Calculated properties

Within HSEsol, LaAgTa2O7 (I-4m2) (uniaxial strain ε = -1% along [110]) is found to have a calculated smallest direct gap of 2.668 eV.

Within HSE06@PBE, CsRbPtCl6 (F-43m) (at 6 GPa) is found to have a calculated smallest direct gap of 2.837 eV.

LiSrGaP2 (I-4m2) was studied in GW (G₀W₀@PBE), where its calculated smallest direct gap equals 1.397 eV.

As measured, unstrained BaCd2P2 (P-3m1) has a band gap of 1.46 eV (powder, photoluminescence). BaCd2P2 (P-3m1) (in the BaCd2As2 lattice) was studied in MS2, where its calculated smallest direct gap equals 0.722 eV.